Calculated properties

According to DFT-PBEsol, CoGeNiSi (P21) (ε_[010] = +1%, uniaxial) has a D(E) averaged from about 0.2 eV below to about 0.2 eV above E_F of 0.451 states/eV per atom, an elastic strain energy of 0.731 meV atom⁻¹ and a longitudinal stress in uniaxial tension (+) or compression (−) of 1.868 GPa.

At the DFT-PBEsol level, Ba2CaNb3O9 (Cmmm) (ε_[100] = +2%, uniaxial) shows a V/N of 13.3 Å³ per atom.

According to BLYP, shandite-type Co3In2S2 has a calculated energy gap of 0.00 eV. Measurements on it find a band gap of 0 eV (a metal, no gap).

According to PBE+U, Co4O7S (I-4m2) has a V/N of 11.5 Å³ per atom.

At the r²SCAN+rVV10 level, MnVS2Se2 (P-6m2) (remark: not the ground state) shows a net magnetization of 0.57 μB/atom.

According to AM05, CaZn2Pb2 (P4/nmm) has a D(E) averaged from about 0.2 eV below to about 0.2 eV above E_F of 0.288 states/eV per atom.

According to DFT-PBEsol, Mn3Pt (Pm-3m) (remark: not the ground state) has a D(E) averaged from about 0.2 eV below to about 0.2 eV above E_F of 1.249 states/eV per atom, a mean Fermi velocity ⟨v_F⟩ of 3.516 10⁵ m/s, a spin polarisation near the Fermi level of 16.25 % and a max. atomic spin moment m_s of 0.649 μB. In the lab, it shows an ordered moment of 3 μB (cubic, for Mn, 77 K).

At the DFT-PBE level, NbS4V (Cmmm) (ε_biax = +2% in the (001) plane) shows a V/N of 19.8 Å³ per atom.

According to PBE+D4, AsAuClLi (Pmmn) (remark: doubtful: it includes the strain energy of another functional's geometry) has a heat of formation of -0.71 eV per atom.

At the DFT-PBEsol level, Pt2NiCu3 (Cm) (-1% biaxial strain in the (001) plane) (remark: doubtful: the average over energy may be far from the value at the Fermi level itself, and can even change the other way) shows a D(E) averaged from about 0.2 eV below to about 0.2 eV above E_F of 0.742 states/eV per atom.

According to DFT-PBEsol, alpha-LiAlO2 (R-3m) (-1.2% biaxial strain in the (0001) plane) has a lowest q = 0 optical phonon frequency ν_opt (minus sign if imaginary) of 267.9 1/cm, an average electronic part of the relative permittivity of 3.095, a long-wavelength refractive index n_∞ averaged over polarisation directions of 1.759 and a signed birefringence (n_ε − n_ω) of -0.046. When unstrained LiAlO2 (phase not stated) is measured, the refractive index is 1.606 (at 589 nm, along c).

According to HSE06@PBE, As2CdGeRb (P-1) (ε_[100] = -2.4%, uniaxial) has a calculated lowest direct bandgap of 1.341 eV.

According to DFT-PBEsol, Hf6N8TaZr (Fmm2) has a longest N bond length in the first coordination shell of 2.271 Å.

According to DFT-PBEsol, AsMnNi (P-62m) (pressurized to 6 GPa) has a V/N of 12.0 Å³ per atom.

According to DFT-PBEsol, HfSnO4 (P4/mmm) has a calculated energy gap of 0.82 eV.

According to MACE-MPA-0 (machine-learned potential), Cr3Mn3Pt2 (P-6m2) (remark: without LO-TO splitting) has a top zone-centre optical mode of 235 1/cm.